First-principles data

| compound | space group | system | theory | remark | result | measured |
|---|---|---|---|---|---|---|
| Sr2KSbO | P4/mmm | - | MACE-MPA-0 (machine-learned potential) | - | lowest optical phonon frequency at Γ (imaginary shown as negative) 48.32 1/cm | - |
| Al2Ga3As4Sb | R3m | on the lattice of Ga3Al2P4Sb | HSE06 | - | computed Eg^dir 1.091 eV | - |
| BeGePAs | I2_12_12_1 | - | PET-OMat-S (machine-learned potential) | without LO-TO splitting | highest-frequency Γ mode without LO–TO splitting 566 1/cm | - |
| CaHfO3 | R-3 | - | PBEsol | - | lowest optical phonon frequency at Γ (imaginary shown as negative) 121.8 1/cm; lattice thermal conductivity at 300 K, averaged over x, y and z 9.034 W/(m·K); κ_lat ⊥ c at 300 K 10.02 W/(m·K); phonon thermal conductivity along the c-axis at 300 K 7.069 W/(m·K); mean κ_lat of the monoisotopic crystal at T = 300 K 9.079 W/(m·K) | - |
| MgCd5Te6 | C222 | - | DD-r2SCANH | - | computed Eg^dir 2.174 eV | - |
| ZrOsIrAl | F-43m | - | PBEsol | without LO-TO splitting | highest-frequency Γ mode without LO–TO splitting 287 1/cm | - |
| Ga2Zn2Pt2Ag | R-3m | - | r²SCAN | - | volume 15.9 Å3/atom | - |
| SrHfNb2O8 | C2/m | - | PBEsol | - | bulk modulus B0 49 GPa | - |
| chalcopyrite ZnSiAs2 | I-42d | at 1 GPa | r²SCAN | - | lowest optical phonon frequency at Γ (imaginary shown as negative) 80.21 1/cm; average ε∞ 10.90; n∞ (orientational average) 3.302 | ZnSiAs2 (I-42d) at ambient pressure: electronic permittivity 10.475 (along c), refractive index 3.1 (experimental value quoted from a compilation) |
| GaIrRuV | F-43m | - | rSCAN | - | average DOS within approximately ±0.2 eV of the Fermi level 0.706 states/eV per atom; avg. Fermi velocity vF 1.743 10⁵ m/s; spin polarisation near the Fermi level 95.89 %; maximum local spin moment 1.043 Bohr magnetons | - |
| GaPt4Ge | P4/mmm | - | PBEsol | without LO-TO splitting | highest-frequency Γ mode without LO–TO splitting 257 1/cm | - |
| NiRu3Mo2 | P-6m2 | +6.75% shear strain between [11-20] and [1-100] | HSE06 | - | average DOS within approximately ±0.2 eV of the Fermi level 0.644 states/eV per atom; spin polarisation near the Fermi level -4.86 %; maximum local spin moment 0.989 Bohr magnetons | - |
| PtCuMnSc | F-43m | - | rMS-RPBEl | - | enthalpy of formation -0.57 eV/atom | - |
| AlHg2CuSe4 | I-4 | - | SevenNet-l3i5 (machine-learned potential) | without LO-TO splitting | highest-frequency Γ mode without LO–TO splitting 325 1/cm | - |
| ordered SrSe0.8Te0.2 | I4/m | - | PET-MAD-S 1.6 (machine-learned potential) | - | enthalpy of formation -2.32 eV/atom | - |
| AuAgRb2S2 | P-6m2 | - | PET-MAD-S 1.6+D3(BJ) (machine-learned potential) | - | C44 18.11 GPa; polycrystalline Poisson's ratio ν (Hill average) 0.283; longitudinal acoustic velocity (polycrystalline average) 3.423 km/s; S-wave velocity of the polycrystalline material 1.884 km/s; Debye temperature (elastic) 210.5 K | - |
| BiIn4Sb3 | P-43m | +1.6% uniaxial strain along [001] | r²SCAN | - | lowest optical phonon frequency at Γ (imaginary shown as negative) 33.85 1/cm | - |
| PtRh3Ir2Ti2 | Fmmm | - | PBEsol | - | average DOS within approximately ±0.4 eV of the Fermi level 0.686 states/eV per atom; Hill shear modulus 170.8 GPa; modulus of elasticity (Hill average) 427.2 GPa; max. Γ phonon freq. (computed cell) 261.3 1/cm; excess enthalpy over a mechanical mixture of P4/mmm TiIrPt2 and P4/mmm TiIrRh2 -19.82 meV atom⁻¹; polycrystalline Poisson's ratio ν (Hill average) 0.251 | - |
| CrNi4 | I4/m | - | PET-OMat-S (machine-learned potential) | - | C44 148.9 GPa; polycrystalline Poisson's ratio ν (Hill average) 0.284; longitudinal acoustic velocity (polycrystalline average) 6.256 km/s; S-wave velocity of the polycrystalline material 3.435 km/s; Debye temperature (elastic) 515.8 K | - |
| CaTe | P6_3/mmc | +1.5% uniaxial strain along [1-100], other dimensions held | HSE06 | - | computed Eg^dir 2.917 eV | - |
| AlLa3O | Pm-3m | - | r²SCAN | - | lattice constant a 5.039 Å; density ρ 5.967 g/cc; average distance from each atom to its closest neighbor 2.728 Å | a = 5.032 Å (X-ray powder diffraction) |
| Pt3Ca2Sb | R-3m | - | MACE-MPA-0 (machine-learned potential) | - | Hill shear modulus 41.96 GPa; modulus of elasticity (Hill average) 110.4 GPa; C11 164.0 GPa; C12 56.53 GPa; C13 69.33 GPa; C33 180.6 GPa | - |
| Zr2RuIn | P4/mmm | at 8 GPa | HSE06 | without LO-TO splitting | highest-frequency Γ mode without LO–TO splitting 228 1/cm | - |
| Ni3SnN | Pm-3m | -3% biaxial strain in the (111) plane | MACE-MPA-0 (machine-learned potential) | - | energy relative to the unstrained structure 12.69 meV atom⁻¹; average in-plane stress (tensile positive) -6.376 GPa | - |